formula; space group; experimental value; theory; remark; energy of formation [eV per atom]
GeBi4Te7; P-3m1; formation enthalpy -231.7 kJ/mol (powder, 298 K, EMF of concentration cells); rev-vdW-DF2; -; -0.2
Sn4C3Ge; P3m1; -; optB88-vdW; -; 0.8
PtGeO2; P4mm; -; DFT-PBE; doubtful: it includes the strain energy of another functional's geometry; -0.4
gadolinium phosphide; Fm-3m; -; SevenNet-0 (machine-learned potential); -; -1.6
K2HgZnAs2; P-6m2; -; DFT (LDA); -; -0.4
Fe3Sn; Fm-3m; -; DFT-PBEsol; -; 0.0
gallium antimonide; Pa-3; GaSb (F-43m): formation enthalpy -41.8 kJ/mol (298 K); DFT-PBEsol; -; 0.0
MnCdSe2; Cm; -; DFT (r2SCAN); doubtful: it includes the strain energy of another functional's geometry; -0.8
InGaTe2; P-6m2; -; optB86b-vdW; -; -0.3
InBPAs; P3m1; -; DFT-PBE; -; 0.1
Mo3WN4; P63mc; -; DFT (LDA); doubtful: it includes the strain energy of another functional's geometry; -0.8
Ge3C; P3m1; -; PET-OMAD-S (machine-learned potential); -; 0.5